Calculated properties

compound	symmetry	system	method	remark	result	experiment
VRh₃	Pm-3m, No. 221	Si at the vanadium position (Si_{V}), 1 of 8 replaced	r2SCAN+SOC	-	DOS near E_F (about ±0.4 eV) 0.660 states/eV per atom	-
Sr3Al2As4	C2/m	-	DFT (PBEsol)	-	theoretical band gap 0.00 eV	-
Sc₆GeTe₅	C2/m, No. 12	-	r2SCAN meta-GGA	-	shortest nearest-neighbor distance 2.654 angstrom	-
ScFe₄Ga	F-43m, No. 216	neutral vacant Sc site (Va_{Sc}), vs. pure elements, 24 atoms/cell	r2SCAN meta-GGA	-	formation energy E_f 3.30 eV	-
TaSi₂	P3₁12, No. 151	Fe at the Ta position (Fe_{Ta}), 1 of 9 replaced	r2SCAN meta-GGA	-	lattice parameter a 4.726 angstrom; lattice constant c 6.544 angstrom; average bond length at the dopant site (10 nearest neighbors) 2.631 angstrom; ΔV_atom/V_atom -2.133 %	-
Ta2GaC MAX phase	P63/mmc	Ir substituting for Ta, 1 in 16	vdW-DF3-opt2	doubtful: it includes the strain energy of another functional's geometry	substitution energy 2.22 eV	-
Li₂O (311) surface	Fm-3m, No. 225	slab thickness = 18.0 Å	DFT (PBEsol)	-	E_vac − E_VBM 4.23 eV	-
AgBi₂Se₃Cl (010) surface	P2₁/m, No. 11	slab thickness = 10.2 Å	HSE06 hybrid DFT	doubtful: it includes the strain energy of another functional's geometry	surface formation energy 0.36 J/m^2	-
hexagonal delafossite ScCuO₂	-	Pt at the Sc position (Pt_{Sc}), 1 of 8 replaced	WC	doubtful	theoretical maximum gap around the Fermi energy 0.418 eV	undoped ScCuO2 (phase not stated): optical gap = 3.3 eV
Hf2S3Te	C2/m	sheet, 2 layers	HISS+SOC	-	theoretical direct band gap 0.853 eV	-
ScBi₂S₄Cl (010) surface	C2/m, No. 12	slab thickness = 3.9 Å	HSE06 hybrid DFT	-	surface formation energy 0.24 J/m^2	-
ZrSn3SSe7	P1	-	SCAN+rVV10	-	theoretical electronic gap between occupied and empty levels 0.058 eV	-
MgIn₆Sn₂	P-3m1, No. 164	-	r2SCAN meta-GGA	doubtful	DOS near E_F (about ±0.2 eV) 0.377 states/eV per atom	-
AgMnO2	C2/m	(100) surface, 10.7 Å film	vdW-DF-C09	not the ground state; doubtful: the gap is so narrow that the bands may be crossed or inverted	theoretical band gap 0.12 eV	bulk AgMnO2 (C2/m): band gap = 1.43 eV (powder, indirect optical transition)
KTlCl₄ (001) surface	I4₁/a, No. 88	slab thickness = 11.3 Å	DFT (PBEsol)	-	theoretical direct band gap 2.497 eV	-
Hf2VS4Te2	C2/m	sheet, 1 layer	BEEF-vdW	-	magnetic moment per atom 0.17 Bohr magnetons per atom	-
Ag2In4AsPTe4	C222	-	HSE06 hybrid DFT	doubtful: it includes the strain energy of another functional's geometry	mixing energy relative to AgIn₂AsTe₂ and AgIn₂PTe₂ in the I-4m2 structure -0.039 meV per atom	-
Al₆P₃AsSb₂	P3m1, No. 156	Hg at the Al position (Hg_{Al}) (site 4 of 6), 1 of 18 replaced	HSE06 hybrid DFT	doubtful	net magnetic moment of the simulation cell (spin only) 0.000 Bohr magnetons; maximum local spin moment 0.000 Bohr magnetons	-
RhCo₄ (10-11) surface	R-3m, No. 166	slab thickness = 8.8 Å	r2SCAN meta-GGA	-	DOS near E_F (about ±0.2 eV) 0.914 states/eV per atom; spin polarization ratio near the Fermi energy -59.92 %; maximum local spin moment 2.091 Bohr magnetons	-
V₂Te₃	R-3c, No. 167	neutral interstitial Te (Teᵢ), Te-rich limit, 30-atom supercell	r2SCAN meta-GGA	-	formation energy E_f 2.39 eV	-
Sn₃Ge₁₁Si₂	P3m1, No. 156	neutral vacant Sn site (Va_{Sn}) (site 2 of 3), 48 atoms/cell	WC	doubtful: the moment doesn't fit the electron count, so bands are partly filled on this k-mesh	theoretical electronic gap between occupied and empty levels 0.000 eV	-
Fe3Al2Si3	P-1	Hf substituting for Fe (12-fold site), 1 in 12	DFT (PBEsol)	-	substitution energy 3.68 eV	-
PdBiS	P2₁3, No. 198	neutral Pd antisite on the S site (Pd_{S}), 24 atoms/cell	DFT (PBEsol)	-	DOS near E_F (about ±0.4 eV) 0.416 states/eV per atom	-
NbZrTi₂As₂	Cmcm, No. 63	-	PET-MAD-S 1.6 (machine-learned potential)	-	average volume per atom 17.0 Å³/atom	-